orthorhombic Sb<sub>2</sub>Se<sub>3</sub> by DFT (PBE) -> unit cell dimension a 12.853 angstrom, lattice constant c 11.551 angstrom; vs expt.: a = 11.68 Å (300 K, on the paper's own axes)
LBO (LiB<sub>3</sub>O<sub>5</sub>) by DFT (LDA) -> unit cell dimension a 8.192 angstrom, lattice constant b 7.246 angstrom, lattice constant c 5.198 angstrom; vs expt.: a = 8.46, b = 7.381, c = 5.17 Å (248 K, diffraction, on the paper's own axes)
chalcopyrite MgSiP<sub>2</sub> by rVV10 -> volume per atom 21.3 Å3/atom; vs expt.: volume 20.65 Å³/atom (diffraction)
Cu3SbSe4 (space group I-42m) by hybrid DFT (HSE06) -> ΔH<sub>f</sub> -0.28 eV per atom; vs expt.: formation enthalpy -178.6 kJ/mol (298 K, EMF)